| Crystal | Symmetry | Functional | Remark | Result | measured |
|---|---|---|---|---|---|
| sodium lanthanum tantalum oxide (NaLa₂TaO₆) | No. 146 | r2SCAN+rVV10 | - | crystallographic density D_x 6.99 g/cm^3; energy above the convex hull of competing phases 37 meV/atom; crystal binding energy relative to isolated atoms 6.87 eV/atom | - |
| Cu6TaVS8 | F-43m | HSE06 hybrid DFT | - | theoretical smallest direct band-gap energy E_g,dir 2.39 eV | - |
| PbMn2ZrO6 | Pmc21 | r2SCAN+rVV10 | - | theoretical energy gap 0.00 eV | - |
| rubidium vanadium fluoride (RbVF₃) | No. 227 | r2SCAN+U | - | volume 16.6 Å3/atom | RbVF3 (Pm-3m): volume = 14.63 Å³/atom (diffraction) |
| NbMoCl6 | C2 | r2SCAN+U | - | volume 26.0 Å3/atom | - |
| actinium nickel rhenium oxide (Ac₂NiReO₆) | No. 14 | r2SCAN+U | - | magnetic moment per atom 0.00 μB per atom | - |
| strontium tantalum vanadium oxide (Sr₂TaVO₆) | No. 127 | r2SCAN+U | - | E_form -3.23 eV/atom | - |
| AgClHgS | No. 10 | HSE06 hybrid DFT | - | theoretical smallest direct band-gap energy E_g,dir 2.29 eV | - |
| LiCN | Pnma | DFT (PBE) | - | bulk modulus B 12 GPa | - |
| cesium lanthanum sulfide (CsLaS₂) | No. 164 | r2SCAN+rVV10 | - | theoretical energy gap 2.98 eV | - |
| Br₅Cs₆F₇V₂ | No. 38 | r2SCAN+U | - | crystallographic density D_x 3.87 g/cm^3; energy above the convex hull of competing phases 110 meV/atom | - |
| NaMn2O3(OH) | P-1 | r2SCAN+U+rVV10 | - | highest magnetic moment on any atom 3.29 Bohr magnetons; spontaneous magnetization 0.00 T; energy advantage of parallel spin alignment over the best alternative arrangement -48.9 meV per magnetic atom | - |
| NaAlSe2 | I4/mcm | HSE06 hybrid DFT | - | theoretical smallest direct band-gap energy E_g,dir 3.51 eV | - |
| calcite calcium carbonate | - | diffusion Monte Carlo on cohesion (with LDA's fixed nodes) | - | DMC cohesive energy 6.00 eV/atom | cohesive energy = 2849.3 kJ/mol (298 K, enthalpy of atomisation at 298.15 K) |
| monoclinic K2TeI6 | P21/c | DFT (PBE) | - | E_form -0.76 eV/atom | - |
| Na₃Hg₂ intermetallic | No. 136 | DFT (PBE) | - | E_form -0.19 eV/atom | formation enthalpy = -94.12 kJ/mol (powder, calorimetry) |
| Ca₃WO₆ (tricalcium tungstate) | No. 146 | r2SCAN+U | - | crystallographic density D_x 4.98 g/cm^3; energy above the convex hull of competing phases 30 meV/atom | - |
| Rb3Mo7S14F3 | P-1 | r2SCAN+rVV10, harmonic | - | lowest zone-centre optical mode frequency calculated with r2SCAN (negative if imaginary) 5 cm-1; highest q = 0 phonon frequency from the analytic part of the r2SCAN dynamical matrix 475 cm-1; DFT (r2SCAN) frequency of the lowest-lying period-doubling lattice mode (imaginary taken as negative) 3 cm-1; r²SCAN minimum phonon frequency (negative if imaginary, otherwise set to 0) 0 cm-1; ω_max (r2SCAN) 475 cm-1; average phonon frequency (r2SCAN) 257 cm-1 | - |
| CO2 | I-42d | DFT (PBE) | - | volume 7.8 Å3/atom | CO2 (Pa-3): volume = 14.82 Å³/atom (150 K, diffraction) |
| KOH·4H₂O | No. 14 | r2SCAN+rVV10 | - | E_form -1.18 eV/atom | - |
| tantalum ruthenium carbide (Ta₃RuC₃) | No. 123 | r2SCAN meta-GGA | - | crystallographic density D_x 13.84 g/cm^3; energy above the convex hull of competing phases -27 meV/atom; crystal binding energy relative to isolated atoms 8.19 eV/atom; N(E_F) 0.22 per eV per atom | - |
| yttrium magnesium germanide (Y₂MgGe₂) | No. 71 | r2SCAN meta-GGA | the magnetic order is undecided | magnetic moment per atom 0.17 μB per atom | - |
| Br₄Cs₂GeI₂ | No. 65 | HSEsol | - | theoretical smallest direct band-gap energy E_g,dir 1.05 eV; theoretical energy gap including spin-orbit interaction 0.94 eV; crystallographic density D_x 4.60 g/cm^3; energy above the convex hull of competing phases 20 meV/atom | - |
| γ-germanium selenide | - | HSE06 hybrid DFT | - | theoretical smallest direct band-gap energy E_g,dir 0.42 eV | GeSe (Pnma): smallest direct gap = 1.15 eV (single crystal, room-temperature absorption) |